Crystal, Symmetry, measured, Method, Volume [A^3/atom]
carborundum, "P-6m2, No. 187", SiC (R3m): volume = 10.36 Å³/atom (diffraction), SevenNet-l3i5 (machine-learned potential), 11.3
Ge3Sn5, Cm, -, PBE, 32.1